Calculated properties

Crystal	Symmetry	System	Theory	Atomic volume [A^3/atom]	experimental value
In2Al3N3P2	R3m, no. 160	-3% [0001] uniaxial strain	PET-OMAD-S (machine-learned potential)	16	-
C4H7BrClNS2	Cc	-	PBEsol	13	-
Ag-Cu-Bi compound Ag8CuBi3	P3m1, no. 156	-	SevenNet-0 (machine-learned potential)	22	-
platinum tantalum fluoride PtTaF6	C2/m, no. 12	-1.2% (100) biaxial strain	LDA	13	-
monoclinic GdNbO4	-	+1% (001) biaxial strain	SevenNet-0 (machine-learned potential)	13	-
Fe8Co4SnGe3	P-43m	-	r²SCAN	12	-
Cu-Ag-Sn compound Cu4Ag3Sn3	P3m1, no. 156	-	MACE-MPA-0 (machine-learned potential)	19	-
Ti3S4Te2	C2/m	-	HSE06+D3(BJ)	21	-
sodium niobium tungsten oxide NaNbWO6	P-42_1m, no. 113	-1% (001) biaxial strain	PBEsol	12	-
ordered Ba0.25Ca0.75O	Cmmm, no. 65	-	HSE06	16	-
niobium molybdenum chromium carbide NbMoCr3C2	Cm, no. 8	+2% [001] uniaxial strain	PET-MAD-S 1.6 (machine-learned potential)	11	-
rubidium telluride RbTe	Pbam, no. 55	-	MACE-MPA-0+D3(BJ) (machine-learned potential)	39	-
cobalt gallium boride Co21Ga2B6	Fm-3m, no. 225	pressurized to 8 GPa	MACE-MPA-0 (machine-learned potential)	10	-
C6H2Br2N2O	P2_12_12_1, no. 19	pressurized to 1 GPa	rVV10	13	C6H2Br2N2O (P212121) at ambient pressure: volume 13.87 Å³/atom (200 K, diffraction)
Ag2HgGeSeTe3	Ama2	-	r²SCAN	31	-
VMo2PtS8	P2/m	-	r²SCAN+rVV10	18	-
HfVMo2N2	Amm2	-	HSE06	12	-
ZrPtSe3Te	Cm, no. 8	pressurized to 1.5 GPa	r²SCAN+D3(BJ)	24	-
Sc-Rh-Zn-Sn compound Sc2Rh4ZnSn	R-3m, no. 166	-	r²SCAN	16	-
Pt-Ni compound Pt3Ni	P4/mmm, no. 123	-	MS-B86bl	14	-
Zr-Ru-Os-Al compound ZrRuOsAl	F-43m, no. 216	-	LDA	15	-
Ti4Mo3	C2/m	-	PBEsol	16	-
TlSeO2F	P2_1/m, no. 11	-	r²SCAN	20	-
tungsten rhenium sulfide WRe2S6	P-6m2, no. 187	-	LDA	17	-
scandium iron aluminum silicide Sc2FeAl4Si2	I4/mmm, no. 139	-	HSEsol	16	-
Ag-In-Sn compound Ag8InSn2	C2/m, no. 12	-	TM	18	-
SbNi8CuSn2	P3m1, no. 156	-	r²SCAN+rVV10	13	-
Cd2Hg2STe3	P3m1, no. 156	+0.5% (0001) biaxial strain	r²SCAN	33	-
SrCuSn	P63/mmc	-	MS0	27	-
zirconium germanide ZrGe2	P6_222, no. 180	-	SCAN	18	ZrGe2 (Cmcm): volume 17.78 Å³/atom (diffraction)
Ir-Ga compound IrGa	Pnma, no. 62	-	r²SCAN	15	IrGa (Pm-3m): volume 13.55 Å³/atom (diffraction)
tantalum tin germanide Ta3SnGe5	C2, no. 5	-	HSE06	17	-